Simulation summary

At the derived from DFT (r2SCAN) level, double perovskite Ba2InNbO6 shows an energy gap E_g of the r²SCAN calculation used as input to G₀W₀ of 4.04 eV.
According to DFT (r2SCAN), ZrCuSn in Pnma has an energy released in the reaction with solid sulfur of 2.45 eV per S atom and a relative mass increase Δm/m_0 for the first S uptake step of 5.9 %.
At the DFT (r2SCAN) level, Na2CoSe2 in Ibam shows a volume per atom of 22.8 Å3/atom.
According to DFT (r2SCAN), V5C2 in C2/c has a bulk modulus of 264 GPa.
According to hybrid DFT (HSE06), Sm4O4Se3 in Amm2 (remark: 4f levels left out) has a theoretical smallest direct gap of 2.16 eV. In experiments on Sm4O4Se3 (Amm2), the band gap is 1.9 eV (diffuse reflectance).
According to DFT (r2SCAN), the (104) surface of Ni6O7 in P-1 has an ionisation energy of 5.08 eV.
At the PBEsol+DMFT at 600 K with a fixed double counting, paramagnetic level, Ho3Fe2Ge4 in C2/m (remark: 4f levels left out; 4f moments left out) shows a band gap of the paramagnetic state from DMFT of 0.0 eV, a DFT+DMFT mass enhancement factor of 1.60, a DMFT Sommerfeld coefficient per mole of formula units of 23.4 mJ/(mol K²), a largest instantaneous local magnetic moment along one axis from DMFT of 1.96 μB and a maximum persistent local magnetic moment along one axis in the paramagnetic state (DMFT) of 0.80 μB.
According to r2SCAN+rVV10 with independent particles and HSE06's gap, at 2000 nm, Ga2SiSe in I-42d (gap: HSE06, wavelength: 2000, thickness: 500) has an index of refraction at λ = 2000 nm (if hν is below the direct bandgap) of 3.26 and a Δn at 2000 nm (for hν < direct E_g) of 0.058.
At the PBEsol+DMFT at 600 K with a fixed double counting, paramagnetic level, In2Ti5N3 in R-3m shows a band gap of the paramagnetic state from DMFT of 0.0 eV, a DFT+DMFT mass enhancement factor of 1.20, a DMFT Sommerfeld coefficient per mole of formula units of 18.5 mJ/(mol K²), a DMFT instantaneous local magnetic moment of 1.566 μB and a local magnetic moment at long times in dynamical mean-field theory of 0.20 μB.
According to DFT (r2SCAN), the (51-1) surface of PtIn in C2/m has a specific surface energy of 1.11 J m⁻².
At the hybrid DFT (HSE06) level, BaTa2O6 in P-31m shows a volume per atom of 15.7 Å3/atom.
At the OFR2 level, FeAl6 in Cmcm shows a heat of formation of -0.18 eV per atom.
At the AFQMC on cohesion (against r2SCAN) level, α-Al2O3 in R-3c shows a cohesive energy correction ΔE_coh from AFQMC of 0.02 eV per atom.
According to DFT (r2SCAN), Sc5Bi4Se in I4/mmm has a shear modulus μ of 38 GPa and a Young's modulus (Y) of 97 GPa.
According to AFQMC on cohesion (against r2SCAN), Sr2SiS4 in P21/m has a cohesive energy correction ΔE_coh from AFQMC of 0.04 eV per atom.
According to r2SCAN+rVV10, CdSbAs in C2 has a theoretical band gap of 0.41 eV.